DFT results

SrWO4 (C2/c) by MS-B86bl → computed max. energy gap near EF 4.733 eV, computed ε(lowest unoccupied) − ε(highest occupied) 4.733 eV
brownmillerite-type C2A, Na atom occupying an Al lattice site (NaAl) (4-fold site), 1 out of 8 by r2SCAN+D3(BJ)-ATM (remark: doubtful: the moment doesn't fit the electron count, so bands are partly filled on this k-mesh) → computed max. energy gap near EF 4.178 eV, computed ε(lowest unoccupied) − ε(highest occupied) 0.000 eV
ordered Sn0.125Ge0.25Si0.625 (I-42m, no. 121), neutral Si on the Ge site (SiGe), supercell size: 32 atoms by SCAN0 → computed max. energy gap near EF 1.810 eV, computed ε(lowest unoccupied) − ε(highest occupied) 1.810 eV
cryolite-type sodium hexafluorovanadate(III) by HSE06 (remark: doubtful) → computed max. energy gap near EF 3.715 eV
YBa3Sb3 (C2/c, no. 15), neutral Sb-site vacancy (VSb) (next to 6 Ba and 1 Y), supercell size: 28 atoms by HSE06 → computed max. energy gap near EF 0.380 eV, computed ε(lowest unoccupied) − ε(highest occupied) 0.000 eV
Mg6CdZnO8 (Cmmm), neutral O vacancy (next to 2 Cd, 2 Mg and 2 Zn), 32-atom cell by HSE06 → computed max. energy gap near EF 2.375 eV, computed ε(lowest unoccupied) − ε(highest occupied) 2.375 eV
Y4Zn2Ge2AsN7 (Cm), close pair by DD-r2SCANH → computed max. energy gap near EF 1.654 eV, computed ε(lowest unoccupied) − ε(highest occupied) 1.654 eV
bixbyite manganic oxide (Ia-3, no. 206), neutral Mn-site vacancy (VMn) (site 1 of 2), supercell size: 40 atoms by r2SCAN+rVV10 → computed max. energy gap near EF 0.509 eV, computed ε(lowest unoccupied) − ε(highest occupied) 0.509 eV [measured: Mn2O3 (Ia-3): band gap = 1.4 eV (film, optical absorptance)]
Ga3Cu4ScO8 (P2/m, no. 10) by B3PW91 → computed max. energy gap near EF 2.963 eV, computed ε(lowest unoccupied) − ε(highest occupied) 2.963 eV
Zn3STe2 (P63mc, no. 186) by HSE06 → computed max. energy gap near EF 1.289 eV, computed ε(lowest unoccupied) − ε(highest occupied) 1.289 eV
PtSnO4, nanosheet by HSE06 → computed max. energy gap near EF 3.836 eV, computed ε(lowest unoccupied) − ε(highest occupied) 3.836 eV
V2O5 (divanadium pentoxide) (Fdd2, no. 43) by DD-PBE0 → computed max. energy gap near EF 5.776 eV, computed ε(lowest unoccupied) − ε(highest occupied) 5.776 eV [measured: V2O5 (Pmmn): band gap = 2.23 eV]
BiLa3O3 (C2/m, no. 12), S atom occupying an O lattice site (SO) (site 3 of 3), dopant: S, 8.33% by GW (G0W0@r2SCAN) → computed max. energy gap near EF 1.375 eV, computed ε(lowest unoccupied) − ε(highest occupied) 1.375 eV
Ca3V2O8 (C2/m), K substituting for Ca (site 1 of 2), 16.7% K by BLYP → computed max. energy gap near EF 3.271 eV, computed ε(lowest unoccupied) − ε(highest occupied) 0.000 eV [measured: undoped Ca3V2O8 (R3c): band gap = 3.55 eV (powder, UV-vis diffuse reflectance)]
Sc2GaAl3N6 (P4mm) by DD-r2SCANH → computed max. energy gap near EF 2.102 eV, computed ε(lowest unoccupied) − ε(highest occupied) 2.102 eV
M-type lutetium orthotantalate, Ca atom occupying a Ta lattice site (CaTa), 1 out of 4 by HSE06 → computed max. energy gap near EF 3.187 eV, computed ε(lowest unoccupied) − ε(highest occupied) 0.258 eV, net spin magnetisation per cell 3 μ_B, largest on-site spin moment 0.704 μ_B
ScPS4, neutral S vacancy (site 4 of 4) in a sheet, 36-atom cell by BEEF-vdW → computed max. energy gap near EF 1.660 eV, computed ε(lowest unoccupied) − ε(highest occupied) 1.660 eV
LiTiP2O7 (P21) by HSE06 (remark: doubtful) → computed max. energy gap near EF 3.178 eV
CsAuTe2Se (C2/c), neutral Te vacancy, 40-atom cell by WC → computed max. energy gap near EF 0.716 eV, computed ε(lowest unoccupied) − ε(highest occupied) 0.716 eV
LuLiRb2Cl6 (Fm-3m, no. 225), neutral Cl-site vacancy (VCl), supercell size: 40 atoms by RS-DDH → computed max. energy gap near EF 4.806 eV, computed ε(lowest unoccupied) − ε(highest occupied) 2.713 eV, net spin magnetisation per cell 1 μ_B, largest on-site spin moment 0.109 μ_B
As2Se3 (diarsenic triselenide) (C2/m, no. 12), Ta atom occupying an As lattice site (TaAs) (6-fold site), 1 out of 12 by HSE06+D3(BJ) → computed max. energy gap near EF 0.792 eV, computed ε(lowest unoccupied) − ε(highest occupied) 0.000 eV [measured: As2Se3 (P21/c): band gap = 1.99 eV (an indirect gap, at 10 K, by electroabsorption, on a single crystal)]
AgAlS2 (silver thioaluminate) (P3m1, no. 156), Te atom occupying an Ag lattice site (TeAg), 1 out of 9 by HSE06 → computed max. energy gap near EF 2.068 eV, computed ε(lowest unoccupied) − ε(highest occupied) 0.000 eV [measured: undoped AgAlS2 (I-42d): band gap = 3.13 eV (single crystal, room-temperature gap)]
Al2SSe2 (Imm2) by MS-B86bl → computed max. energy gap near EF 2.738 eV, computed ε(lowest unoccupied) − ε(highest occupied) 2.738 eV
Zr2Se3Te, sheet by HSE06 → computed max. energy gap near EF 0.584 eV, computed ε(lowest unoccupied) − ε(highest occupied) 0.584 eV